Ru (No. 225)
functional: BLYP
elastic tensor component C$_{44}$: 211.3 GPa
VRH Poisson's ratio: 0.243
longitudinal acoustic velocity (polycrystalline average): 6.465 km/s
transverse wave speed c$_{T}$ in a polycrystalline solid: 3.765 km/s
Debye temperature Θ$_{D}$ from the average sound velocity: 510.3 K
experiment: Ru (A3, P63/mmc): Debye temperature 580 K; Ru (P63/mmc): longitudinal speed of sound 6530 m/s, transverse speed of sound 3668 m/s (polycrystal, 293 K); Ru (hcp, P63/mmc): Poisson's ratio 0.25

Sn$_{2}$ScTaO$_{6}$ (No. 123)
functional: PBE
volume per atom: 14 Å^3/atom

AgIn$_{2}$ (No. 12)
functional: PBEsol
volume per atom: 22 Å^3/atom
experiment: AgIn2 (I4/mcm): volume 22.17 Å³/atom (diffraction)

t-HfO$_{2}$
functional: PBE
volume per atom: 11 Å^3/atom
experiment: HfO2 (P21/c): volume 11.53 Å³/atom (diffraction)

eta carbide (Fe$_{2}$C), biaxially strained by -1.5% in the (100) plane
functional: SevenNet-l3i5 (machine-learned potential)
E$_{strain}$: 2.569 meV per atom
mean in-plane stress σ$_{∥}$ (positive = tensile): -2.950 GPa

Sn$_{2}$CO$_{2}$ (No. 119)
functional: LDA
volume per atom: 14 Å^3/atom

Cs$_{2}$TiF$_{6}$ (No. 164), biaxially strained by -0.75% in the (0001) plane
functional: WC
theoretical band gap: 5.0 eV

Al$_{2}$TaNbO$_{8}$ (No. 8), biaxially strained by -1% in the (010) plane
functional: MACE-MPA-0 (machine-learned potential)
volume per atom: 12 Å^3/atom

Sn2SiGe3 (P3m1), +0.75% biaxial strain in the (0001) plane
functional: r²SCAN
volume per atom: 27 Å^3/atom

rutile-type ZrO$_{2}$, biaxially strained by +1.2% in the (100) plane
functional: HSE06@PBE
theoretical band gap: 5.4 eV
experiment: unstrained ZrO2 (P21/c): band gap 5.5 eV

delafossite AgAlO$_{2}$ (No. 166)
functional: PBE
conduction-band effective mass: 0.27 m₀

Ba2FeNbO6 (P4/mmm), spins ferromagnetic
functional: PBE
density of states within about 0.4 eV of the Fermi energy: 0.204 states/eV per atom
spin polarisation of the electronic states near the Fermi level: -42.47 %
maximum local spin moment: 3.518 μ_B

InGa$_{2}$SbBi$_{2}$ (No. 156), biaxially strained by -0.75% in the (0001) plane
functional: PBEsol
density of states within about 0.2 eV of the Fermi energy: 0.074 states/eV per atom
E$_{strain}$: 1.021 meV per atom
mean in-plane stress σ$_{∥}$ (positive = tensile): -0.659 GPa

TiBiRu2O6 (R3), +1% biaxial strain in the (11-20) plane
functional: vdW-DF-cx
net magnetization: 0.1 Bohr magnetons per atom

In4TeSeS2, sheet, -1% uniaxial strain in its plane, at right angles to a shortest lattice vector
functional: PBEsol
remark: doubtful
directionally averaged hole effective mass (harmonic mean): 0.297 m₀

SnSi$_{11}$ (No. 8)
functional: PBEsol
volume per atom: 21 Å^3/atom

CaLa$_{2}$TiO$_{6}$ (No. 14)
functional: PBE
heat of formation: -3.2 eV per atom

Co$_{3}$Cu$_{2}$ (No. 71), uniaxial strain ε = +0.8% along [100]
functional: MACE-MPA-0 (machine-learned potential)
E$_{strain}$: 0.448 meV per atom
applied uniaxial stress (σ > 0 for tension): 1.552 GPa

GaSbSe3, sheet
functional: PBEsol
heat of formation: -0.3 eV per atom

MgCdS2 (R3m), +1.5% biaxial strain in the (10-10) plane
functional: HSE06@PBE
theoretical band gap: 2.8 eV

PHF$_{2}$ (No. 19), biaxially strained by -2.25% in the (001) plane
functional: HSE06@PBE
theoretical minimum direct energy gap: 4.056 eV

HfTaNbN$_{3}$ (No. 8)
functional: MACE-MPA-0 (machine-learned potential)
heat of formation: -1.3 eV per atom

Mg$_{3}$S$_{2}$Se (No. 187)
functional: PET-MAD-S 1.6 (machine-learned potential)
volume per atom: 19 Å^3/atom

Pb$_{2}$Si (No. 44)
functional: LAK
density of states within about 0.2 eV of the Fermi energy: 0.193 states/eV per atom